Calculated properties

r2SCAN+rVV10 run on monoclinic Rh2Ba2Sb [C2/c, #15] finished: bulk modulus = 64 GPa
r2SCAN run on orthorhombic Ni3Sr2 [Cmce, #64] finished: bulk modulus = 60 GPa
r2SCAN run on orthorhombic Ir5Fe [Cmmm, #65] finished: bulk modulus = 327 GPa
r2SCAN run on cubic LaH3 finished: bulk modulus = 81 GPa; vs lab value: bulk modulus = 90 GPa
r2SCAN+rVV10 run on rhombohedral TiTe2 [R-3m, #166] finished: bulk modulus = 28 GPa; vs lab value: TiTe2 (1T, CdI2-type trigonal, P-3m1): bulk modulus = 28.6 GPa (powder, high-pressure synchrotron XRD)
r2SCAN run on trigonal Mg2CaBaSi2 [P-3m1, #164] finished: bulk modulus = 44 GPa
r2SCAN run on tetragonal ZrMg5Y4 [P4/mmm, #123] finished: bulk modulus = 48 GPa
r2SCAN+rVV10 run on triclinic C22H36MnN6O12 [P-1, #2] finished: bulk modulus = 18 GPa
r2SCAN+rVV10 run on monoclinic Ga2TeSeS [Cc, #9] finished: bulk modulus = 32 GPa
r2SCAN run on monoclinic In4Ag2Sr3 [C2/m, #12] finished: bulk modulus = 40 GPa
r2SCAN+rVV10 run on orthorhombic AuBa2S3 [Immm, #71] finished: bulk modulus = 51 GPa
r2SCAN run on hexagonal Zn2CuSr2P3 [P6_3/mmc, #194] finished: bulk modulus = 71 GPa
r2SCAN run on orthorhombic MnCe2N3 [Immm, #71] finished: bulk modulus = 159 GPa
r2SCAN run on orthorhombic TiMnAgS4 [Imma, #74] finished: bulk modulus = 79 GPa
r2SCAN+rVV10 run on triclinic Bi2AgF12 [P-1, #2] finished: bulk modulus = 24 GPa
r2SCAN run on orthorhombic Zn2IrHf [Pmmn, #59] finished: bulk modulus = 156 GPa
r2SCAN run on orthorhombic Ga4Rh5Ba2 [Fmmm, #69] finished: bulk modulus = 97 GPa
r2SCAN run on cubic RuHfSr2O6 [Fm-3m, #225] finished: bulk modulus = 183 GPa
r2SCAN run on tetragonal Ru2NiTi3 [P4/mmm, #123] finished: bulk modulus = 205 GPa
r2SCAN run on orthorhombic TiGeSi [Cmcm, #63] finished: bulk modulus = 125 GPa
r2SCAN run on hexagonal BaC8 [P6/mmm, #191] finished: bulk modulus = 141 GPa
r2SCAN run on tetragonal GaZn2Hf [P4/mmm, #123] finished: bulk modulus = 118 GPa
r2SCAN run on YScPt [P-62m] finished: bulk modulus = 94 GPa
r2SCAN run on orthorhombic Al3Dy2Ge4 [Cmce, #64] finished: bulk modulus = 83 GPa
r2SCAN run on TiNb3C2As2 [P3m1] finished: bulk modulus = 208 GPa
r2SCAN run on orthorhombic Pd5Ba2Ge4 [Cmce, #64] finished: bulk modulus = 84 GPa
r2SCAN+U run on monoclinic VSF3 [P2_1/c, #14] finished: bulk modulus = 44 GPa
r2SCAN run on NbIr2Zn [I4/mmm] finished: bulk modulus = 262 GPa
r2SCAN run on tetragonal In2Cu2PtPdZr2 [P-4m2, #115] finished: bulk modulus = 147 GPa
r2SCAN run on ScPdPtAl [F-43m] finished: bulk modulus = 158 GPa
r2SCAN run on rhombohedral Ru3TiBa4O12 [R-3m, #166] finished: bulk modulus = 133 GPa
r2SCAN+rVV10 run on orthorhombic In4Ba5Te4S7 [Imm2, #44] finished: bulk modulus = 37 GPa